Calculated properties

HSE03 predicts that Sc3InAlN5 (Cm, monoclinic) has a calculated minimum direct band gap of 2.329 eV.
PBEsol+D3(BJ) predicts that Sn3Si (P-4m2) has a ΔE_f of 0.10 eV atom⁻¹.
EAM (force field) gives Fe4Ni (Fmmm, orthorhombic) a Voigt–Reuss–Hill shear modulus of 64.26 GPa, a modulus of elasticity (Hill average) of 169.9 GPa, a polycrystalline Poisson's ratio ν (Hill average) of 0.322, a polycrystalline longitudinal sound velocity of 5.526 km/s, a polycrystalline transverse sound velocity of 2.830 km/s and a θ_D from the mean sound velocity of 416.0 K.
r²SCAN predicts that Ru4Pt (P-3m1, trigonal) (biaxially strained by -1% in the (0001) plane) has a density of states N(E) averaged over approximately E_F ± 0.2 eV of 0.884 states/eV per atom, a strain energy per atom of 5.495 meV/atom and a mean biaxial stress (tension positive) of -6.488 GPa.
r²SCAN predicts that L12 PdPt3 has a density of states N(E) averaged over approximately E_F ± 0.2 eV of 1.690 states/eV per atom, an average Fermi velocity of 3.110 10⁵ m/s, a Voigt–Reuss–Hill shear modulus of 60.17 GPa, a modulus of elasticity (Hill average) of 167.2 GPa, an elastic stiffness c11 of 307.2 GPa and an elastic stiffness c12 of 224.0 GPa.
GGA-PBE gives Ga5AlN5As (Cm, monoclinic) a mean atomic volume of 13.3 Å³/atom.
SCAN gives ScGa2Al2N5 (R3m, rhombohedral) (under 5 GPa) a hole eff. mass (directional harmonic avg.) of 0.661 m_0.
GGA-PBEsol predicts that a sheet of W2S3Se (remark: doubtful) has an IP of 5.37 eV.
Stillinger-Weber (force field) gives HgZn7Se4S4 (Pm, monoclinic) (+2% (001) biaxial strain, out-of-plane dimension fixed) a strain energy per atom of 9.963 meV/atom and a mean biaxial stress (tension positive) of 3.488 GPa.
GGA-PBEsol gives MgCdSn2O6 (R3, rhombohedral) (biaxially strained by -0.75% in the (10-10) plane) a c-axis lattice parameter of 14.32 angstrom, a crystallographic density D_x of 6.492 g/cm³, a mean nearest-neighbor separation of 2.065 angstrom, a min. Sn–1NN distance of 2.040 angstrom, a d_max from Sn to its first coordination shell of 2.134 angstrom and a lattice strain Δd/d_0 of the (10-10) planes of 0.605 %.
GGA-PBE gives Nb8Mn2Cu5 (P42/mnm, tetragonal) a calculated band gap on the k-point mesh, which may exceed the true gap (0 if below 0.1 eV) of 0.00 eV.
r²SCAN gives PbSi4CGe4 (Imm2, orthorhombic) (biaxially strained by +3% in the (001) plane) a lattice constant a of 3.892 angstrom, a unit-cell edge length b of 4.032 angstrom, a c-axis lattice parameter of 27.11 angstrom, a crystallographic density D_x of 4.855 g/cm³, a mean nearest-neighbor separation of 2.343 angstrom and a min. C–1NN distance of 2.114 angstrom.
r²SCAN predicts that In7P5As2 (C2, monoclinic) (C2 ordered phase, 43% dissimilar pairs) has a mean atomic volume of 26.5 Å³/atom.
DFT-LDA gives Si4CSn3 (Pm, monoclinic) a mean atomic volume of 21.0 Å³/atom.
HSE06+D3(BJ)-ATM gives Hf3TiO8 (I-42m, tetragonal) a calculated E_gap of 5.10 eV.
PET-MAD-S 1.6 (machine-learned potential) gives VMoZn6 (P4/mmm, tetragonal) (biaxially strained by +0.8% in the (100) plane) a strain energy per atom of 1.081 meV/atom and a mean biaxial stress (tension positive) of 1.567 GPa.
rev-vdW-DF2 gives a nanosheet of GeSb2Se4 (ε_biax = -0.8% in plane) (remark: doubtful) an E_vac − E_CBM of 4.84 eV.
rigid-ion Morse (force field) predicts that Mg2ZnO3 (P-6m2, hexagonal) (uniaxially strained by +1.2% along [1-100]) has a strain energy per atom of 0.284 meV/atom and a uniaxial stress (+ tensile, − compressive) of 0.710 GPa.
GGA-PBEsol predicts that ZnHgSSe (R3m, rhombohedral) (uniaxially strained by +1% along [11-20]) has a mean atomic volume of 23.9 Å³/atom.
PET-OMAD-S (machine-learned potential) gives ZrMoSiGe (P4/mmm, tetragonal) a Voigt–Reuss–Hill shear modulus of 35.50 GPa and a modulus of elasticity (Hill average) of 98.84 GPa.
LDA (VWN) predicts that a sheet of NbWS4 (+2.4% biaxial strain in its plane) has a density of states N(E) averaged over approximately E_F ± 0.2 eV of 0.421 states/eV per atom.
HSE gives GeSi5 (P2/m) a calculated E_gap of 1.15 eV.
HSEsol predicts that Sn4Se3S (Pm-3m, cubic) (remark: doubtful: the step to a band edge, which was taken from another method's bands, may not hold here) has a calculated E_gap of 0.00 eV. Experimentally, Sn4Se3S (alloy, Pnma) has a band gap of 0.94 eV (300 K).
GGA-PBEsol gives SiC (Imm2) a density of states N(E) averaged over approximately E_F ± 0.2 eV of 0.135 states/eV per atom.
PET-OMAD-S+D3(BJ) (machine-learned potential) gives In2Ga6TeSe7 (P3m1, trigonal) (shear strain of +3.6% between the [1-100] and [0001] directions) a strain energy per atom of 1.166 meV/atom and a shear stress component of 0.372 GPa.
PET-OMat-S (machine-learned potential) gives Be12Ta (I4/mmm, tetragonal) a mean atomic volume of 8.6 Å³/atom.
GGA-PBEsol predicts that Na3Bi2 (C2/c, monoclinic) (+2.4% [100] uniaxial strain, lateral dimensions fixed) has a calculated E_gap of 0.00 eV.
HSE06@PBE gives a sheet of Bi5SbSe9 a calculated minimum direct band gap of 1.438 eV.
GGA-PBEsol gives Cu4In3AlO8 (P2/m, monoclinic) (uniaxially strained by -0.5% along [001]) a mean atomic volume of 12.7 Å³/atom.
GGA-PBE gives Pd3Nb2S8 (Pbam, orthorhombic) (biaxially strained by -0.75% in the (001) plane) a lattice constant a of 10.71 angstrom, a unit-cell edge length b of 14.80 angstrom, a c-axis lattice parameter of 3.486 angstrom, a crystallographic density D_x of 4.579 g/cm³, a mean nearest-neighbor separation of 2.371 angstrom and a min. Pd–1NN distance of 2.342 angstrom.
PET-MAD-S 1.6 (machine-learned potential) predicts that Ta2S5 (Pbam) has a lowest zone-centre optic mode frequency (negative when imaginary) of 28.50 cm-1.
SCAN gives Ti2CN (C2/m) (R-3m order) (remark: doubtful: it includes the strain energy of another functional's geometry) an energy relative to the C2/m ordering of 0.383 meV/atom.